Calculated properties

NbTaN (space group No. 129) by PET-OMat-S (machine-learned potential) -> volume 13.4 Å³/atom
wurtzite ZnS (space group P63mc) by PBEsol -> volume 19.2 Å³/atom; vs measured: volume = 19.81 Å³/atom (diffraction)
WMo (space group P4/nmm) by LDA -> volume 15.2 Å³/atom
wurtzite GaN (space group P63mc), -3% uniaxial strain along [0001] by GFN1-xTB (tight binding) -> volume 12.7 Å³/atom; vs measured: unstrained GaN (P63mc): volume = 11.52 Å³/atom (diffraction)
cubic Rb2Se by rSCAN -> volume 43.4 Å³/atom; vs measured: volume = 42.97 Å³/atom (diffraction)
zinc blende AlAs (space group No. 216), -1.6% isotropic strain within the (110) plane by PBEsol -> volume 22.3 Å³/atom; vs measured: unstrained AlAs (F-43m): volume = 22.67 Å³/atom (diffraction)
CaC2-type SrC2, +2% uniaxial strain parallel to [110] by PBE -> volume 19.6 Å³/atom; vs measured: unstrained SrC2 (I4/mmm): volume = 19.09 Å³/atom (diffraction)
Ta (space group Im-3m), +3% biaxial strain in the (001) plane by r2SCAN -> volume 18.5 Å³/atom; vs measured: unstrained Ta (Im-3m): volume = 18.06 Å³/atom (diffraction)
half-Heusler AlLiSi by MACE-MPA-0 (machine-learned potential) -> volume 17.2 Å³/atom; vs measured: volume = 17.38 Å³/atom (diffraction)
AgRhRu2 (space group No. 156) by PBE -> volume 14.8 Å³/atom
A15 V3Ir (space group Pm-3n) by CHGNet 0.3.0 (machine-learned potential) -> volume 13.7 Å³/atom; vs measured: volume = 13.70 Å³/atom (diffraction)
Zn2MgO3 (space group No. 139) by PBEsol -> volume 9.6 Å³/atom
cubic InP (space group No. 216) by GFN1-xTB (tight binding) -> volume 26.7 Å³/atom; vs measured: volume = 25.27 Å³/atom (diffraction)
rock salt SrS (space group No. 225), under an applied pressure of 8 GPa by CHGNet 0.3.0 (machine-learned potential) -> volume 24.2 Å³/atom; vs measured: SrS (Fm-3m) at ambient pressure: volume = 27.27 Å³/atom (diffraction)
rhombohedral Al4C3, -0.5% isotropic strain within the (0001) plane by PBEsol -> volume 11.4 Å³/atom; vs measured: unstrained Al4C3 (R-3m): volume = 11.42 Å³/atom (diffraction)
Zn2SeTe (space group P-4m2), -1.2% biaxial strain in the (001) plane by r2SCAN+D4 -> volume 25.0 Å³/atom
Hg3CdY4 (space group No. 229) by PBEsol -> volume 24.7 Å³/atom
WP (space group No. 109) by PET-OMAD-S (machine-learned potential) -> volume 14.3 Å³/atom; vs measured: WP (Pnma): volume = 14.39 Å³/atom (diffraction)
AlB2-type YB2 (space group No. 191), under an applied pressure of 6 GPa by MACE-MPA-0 (machine-learned potential) -> volume 11.5 Å³/atom; vs measured: YB2 (P6/mmm) at ambient pressure: volume = 12.12 Å³/atom (diffraction)
δ-CuTi by r2SCAN -> volume 14.0 Å³/atom; vs measured: volume = 14.08 Å³/atom (diffraction)
cubic LuH2, +2.25% isotropic strain within the (001) plane by PBEsol -> volume 10.4 Å³/atom; vs measured: unstrained LuH2 (Fm-3m): volume = 10.62 Å³/atom (diffraction)
D022 Al3Ti (space group No. 139) by PBE -> volume 15.9 Å³/atom
Zn3V (space group No. 221), under an applied pressure of 8 GPa by PET-OMAD-S (machine-learned potential) -> volume 12.6 Å³/atom; vs measured: Zn3V (Pm-3m) at ambient pressure: volume = 14.24 Å³/atom (diffraction)
zinc blende ZnSe (space group No. 216), +1% isotropic strain within the (110) plane by Stillinger-Weber (force field) -> volume 23.0 Å³/atom; vs measured: unstrained ZnSe (F-43m): volume = 22.76 Å³/atom (diffraction)